Crystal; Symmetry; Case; Theory; Result; measured
Cr; Im-3m; no spin; r2SCAN; formation enthalpy 0.26 eV atom⁻¹; -
tetragonal Ta₁₄Re₂PdSe₂; I4/mmm; no spin; r2SCAN+rVV10; mean atomic volume 17.6 Å^3/atom; -
YMgNi; Cmcm; -; r2SCAN; "mass density 4.48 g/cm³; decomposition energy (negative if stable) -12 meV/atom; atomization energy per atom 3.78 eV atom⁻¹; electronic DOS g(EF) 0.63 per eV per atom"; -
Cd2ClF3; Cmcm; -; HSE06; magnetic moment per atom 0.00 μB/atom; -
cubic TiSiO₄; F4̄3m; -; LDA; mass density 1.93 g/cm³; -
monoclinic HgSO₄; C2/c; -; r2SCANh; calculated energy gap 3.49 eV; HgSO4 (Pmn21): band gap = 4.13 eV (298 K, UV-Vis-NIR transmittance)
trigonal EuMg₂Sb₂; P3̄m1; -; r2SCAN; bulk elastic modulus 42 GPa; -
beta-tridymite-type BeF₂; -; -; r2SCAN; "shear modulus μ 30.9 GPa; Young's modulus E 81 GPa"; -
triclinic NaLi₃CrO₅; P1̄; -; r2SCAN; calculated minimum direct band gap 1.39 eV; -
tetragonal ZrH₂B₂O₄; P4̄m2; -; r2SCAN+D4; formation enthalpy -2.04 eV atom⁻¹; -
tetragonal CsAuI₂Cl; I4/mmm; -; PBE; magnetic moment per atom 0.00 μB/atom; -
ZnTe; Pa-3; -; PBE; calculated energy gap 0.45 eV; ZnTe (sphalerite, F-43m): band gap = 2.25 eV (at Γ)
orthorhombic K₂SrCdBi₂; Pmc2₁; -; r2SCAN+rVV10; "mass density 5.52 g/cm³; decomposition energy (negative if stable) -26 meV/atom; atomization energy per atom 2.39 eV atom⁻¹"; -
cubic CrTc; Pm3̄m; -; r2SCAN; bulk elastic modulus 247 GPa; -
tetragonal TlBa₂SbO₆; I4/m; -; r2SCAN; formation enthalpy -2.11 eV atom⁻¹; -
TlSe-type TlInS₂; -; start: r²SCAN; G₀W₀@r2SCAN; "minimum direct gap from r²SCAN-based G₀W₀ 1.98 eV; smallest vertical gap minus band gap by single-shot GW on r2SCAN orbitals 0.00 eV"; TlInS2 (layered, C2/c): smallest direct gap = 2.58 eV (10 K, absorption and reflection spectroscopy)
γ-Fe₂SiO₄; -; -; r2SCAN+U; "magnetization 0.00 T; ferromagnetic stabilization energy relative to the lowest competing magnetic order -10.3 meV per magnetic atom"; -
MgAlCrO₄ spinel; Imma; double counting: following, kelvin: 600; PBEsol+DMFT at 600 K, paramagnetic; "paramagnetic DFT+DMFT gap 3.2 eV; largest persistent on-site moment along one axis in the paramagnetic DMFT solution 2.9 μ_B; largest equal-time local moment ⟨m_z²⟩^(1/2) from dynamical mean-field theory (DMFT) 3.08 μ_B"; -
rhombohedral ordered MnCr₂Te₃.₅S₀.₅; R3m; -; r2SCAN; calculated energy gap 0.00 eV; -
zinc-blende MnS; -; -; HSE06; calculated energy gap 3.50 eV; -
triclinic Cu₂FeVO₄; P1̄; -; r2SCAN+U; magnetic moment per atom 0.00 μB/atom; -
monoclinic Pb₂MnSiO₆; P2₁/m; -; r2SCAN+U; mean atomic volume 13.5 Å^3/atom; -
Pd5CuBi4; Pmm2; no spin; r2SCAN; mean atomic volume 20.1 Å^3/atom; -
Ra2NdBiO6; C2/m; -; r2SCAN; formation enthalpy -2.54 eV atom⁻¹; -
monoclinic MgNi₁₁; C2/m; -; r2SCAN; "mass density 8.48 g/cm³; atomization energy per atom 4.40 eV atom⁻¹; electronic DOS g(EF) 1.107 per eV per atom"; -
half-Heusler LiZnAs; -; -; r2SCAN; "mass density 4.75 g/cm³; decomposition energy (negative if stable) -122 meV/atom"; density = 4.58 g/cm³ (zincblende)
tetragonal Cs₂BaPa₂O₇; I4/mmm; -; HSE06; calculated energy gap 4.89 eV; -
rhombohedral ordered Sn₀.₅Si₀.₅P; R3m; -; HSE06; calculated minimum direct band gap 1.33 eV; -
orthorhombic As₂O₂S; Pmn2₁; -; rev-vdW-DF2; magnetic moment per atom 0.00 μB/atom; -
Rb3NaBe2F8; P-3m1; -; PBE; "mass density 3.30 g/cm³; decomposition energy (negative if stable) -1 meV/atom; atomization energy per atom 4.49 eV atom⁻¹"; -
rhombohedral ordered Cs₁.₅K₀.₅O; R3̄m; -; r2SCAN; "mass density 3.91 g/cm³; decomposition energy (negative if stable) 27 meV/atom; atomization energy per atom 2.53 eV atom⁻¹"; -
orthorhombic KLiAlF₅; Cmcm; -; PBE; "mass density 2.92 g/cm³; decomposition energy (negative if stable) 50 meV/atom; atomization energy per atom 4.68 eV atom⁻¹"; -